First-principles data

SevenNet-l3i5 (machine-learned potential) run on hexagonal BaTiO3 (P63/mmc), P substituting for O (site 1 of 2), 1 in 18 finished: substitution energy = 6.12 eV
HSE06 run on Sc10TaGe5 (Amm2), middle pair (remark: doubtful: it includes the strain energy of another functional's geometry) finished: E_int of the pair (< 0 for attraction) = 0.045 eV
HSE06 run on orthorhombic Cu2CdSiSe2Te2 (Fmm2, No. 42) finished: a-axis lattice constant = 8.383 Å, lattice parameter b = 8.503 Å, unit cell dimension c = 11.42 Å
HSE06 run on CsLiSnCl6 (P312), (11-20) surface, 13.0 Å film finished: average nearest-neighbor distance = 2.491 Å, slab thickness between the outermost nuclei = 13.06 Å, shortest nearest-neighbor distance = 2.170 Å
vdW-DF-C09 run on monoclinic BaYCuSe3(010) surface (P21/m, No. 11), d_slab = 8.2 Å finished: electron affinity χ = 2.78 eV
PBEsol run on Ruddlesden-Popper Ba2SnO4 (I4/mmm), Re substituting for Sn, 1 in 5 finished: calculated largest eigenvalue gap in the neighborhood of the Fermi level = 2.169 eV, calculated occupied-unoccupied gap = 0.650 eV
r²SCAN run on Hf3Rh2PdAl3 (P-62m), (10-10) surface, 18.5 Å film finished: N(E) within ~0.2 eV of E_F = 0.591 states/eV per atom
HSE06 run on orthorhombic InGa2P2Sb (Imm2, No. 44), Si substitutional on P (Si_{P}) (next to 4 Ga), 1 out of 10 finished: calculated largest eigenvalue gap in the neighborhood of the Fermi level = 0.595 eV, calculated occupied-unoccupied gap = 0.000 eV
r²SCAN run on Y4SnSiS2 (I-4m2) finished: isotropic aggregate V_S = 3.185 km s⁻¹, elastic Debye temperature θ_D = 360.8 K
r²SCAN run on cubic Rb2NaRuF6(110) surface (Fm-3m, No. 225), d_slab = 9.0 Å finished: net magnetic moment μ = 0.10 μB per atom
PBEsol run on monoclinic RbCrSnSe4 (Pm, No. 6), Bi substitutional on Sn (Bi_{Sn}), 1 out of 4 finished: calculated occupied-unoccupied gap = 0.145 eV
HSE06 run on monoclinic FeBi2HfO6 (P21/c, No. 14), Pb substitutional on Bi (Pb_{Bi}), 1 out of 8 finished: net magnetic moment of the simulation cell (spin only) = 17 μB, highest spin moment of any atom = 4.168 μB
PET-OMAD-S (machine-learned potential) run on rhombohedral Mg4RhAu2Ag (R-3m, No. 166), Sn substitutional on Mg (Sn_{Mg}) (next to 3 Ag, 4 Au, 6 Mg and 1 Rh), 1 out of 16 finished: substitution energy = 0.47 eV
r²SCAN+D3(BJ)-ATM run on trigonal BaBi2O6 (P-31m, No. 162) finished: calculated largest eigenvalue gap in the neighborhood of the Fermi level = 1.940 eV, calculated occupied-unoccupied gap = 1.940 eV [lab value: band gap = 2.6 eV (powder, 295 K, diffuse reflectance)]
r²SCAN+rVV10 run on 2H-SnS2 (P-3m1), Pd substituting for Sn, 1 in 9 finished: a-axis lattice constant = 3.640 Å, unit cell dimension c = 5.948 Å, average distance from the dopant site to its 6 nearest neighbors = 2.413 Å, volumetric strain based on volume per atom = -1.397 %
PBEsol run on hexagonal ZrNbAlC(11-20) surface (P-6m2, No. 187), d_slab = 4.8 Å finished: work function = 3.58 eV
r²SCAN run on tetragonal ordered Mg0.75Zn0.25O(100) surface (P4/nmm, No. 129), d_slab = 6.0 Å finished: ionisation energy = 4.67 eV
MACE-MPA-0 (machine-learned potential) run on tetragonal RhNi4Al5 (P4/mmm, No. 123) finished: lowest ω_opt(Γ) (< 0 if imaginary) = 83.10 cm^-1
PET-OMat-S (machine-learned potential) run on orthorhombic Co4PdNi (Amm2, No. 38) finished: bulk modulus B = 175 GPa
PBEsol run on monoclinic Fe5Co3B8 (Cm, No. 8) finished: average distance from Fe to its 7 nearest neighbors = 2.111 Å, average distance from Co to its 7 nearest neighbors = 2.101 Å
r²SCAN run on Mg2CuNiGe2, (010) thin film, approximately 12 Å in thickness, {001}-oriented in the parent tetragonal frame, zinc in place of the outermost magnesium finished: work function = 4.44 eV
r²SCAN run on rhombohedral Pd4Ag(10-11) surface (R-3m, No. 166), d_slab = 4.8 Å (remark: doubtful) finished: N(E) within ~0.2 eV of E_F = 1.535 states/eV per atom
HSE06 run on rhombohedral Ca3NiMnO6 (R-3c, No. 167) (remark: not the ground state) finished: net magnetic moment μ = 0.45 μB per atom
PBEsol run on monoclinic ordered Zr0.5Ti0.5O2(010) surface (P2/c, No. 13), d_slab = 15.4 Å finished: E_surf = 0.70 J/m²
PBEsol run on monoclinic Mg2HgZnSeS3 (Cm, No. 8) finished: formation energy per atom = -0.91 eV atom⁻¹
r²SCAN+rVV10 run on rhombohedral Co2Al3(10-11) surface (R-3m, No. 166), d_slab = 9.4 Å finished: N(E) within ~0.2 eV of E_F = 0.432 states/eV per atom, spin polarization around the Fermi energy = -10.54 %, highest spin moment of any atom = 1.843 μB
PBEsol run on orthorhombic Y2PdGe (Amm2, No. 38) finished: N(E) within ~0.2 eV of E_F = 0.523 states/eV per atom, average Fermi velocity = 3.257 10⁵ m/s, Hill-averaged shear modulus G_H = 38.02 GPa, E_VRH = 99.68 GPa, Hill-averaged Poisson ratio = 0.311, longitudinal acoustic velocity (polycrystalline average) = 4.547 km s⁻¹
PBEsol run on orthorhombic Ga5P2AsSb2(010) surface (Imm2, No. 44), d_slab = 8.1 Å finished: ionisation energy = 4.64 eV
PBEsol run on orthorhombic Ti5Ir6Zn (Immm, No. 71) finished: formation energy per atom = -0.79 eV atom⁻¹
MACE-MPA-0+D3(BJ) (machine-learned potential) run on BaSbO2Cl (Cmcm) finished: formation energy per atom = -2.34 eV atom⁻¹
MS0 run on SrMg4Y3 (P4/mmm), Li substituting for Mg, 1 in 16 (remark: doubtful: it includes the strain energy of another functional's geometry) finished: substitution energy = 0.41 eV
PBEsol+D3(BJ) run on monoclinic Au2Ga5(001) surface (C2/c, No. 15), d_slab = 7.4 Å (remark: doubtful) finished: work function = 4.45 eV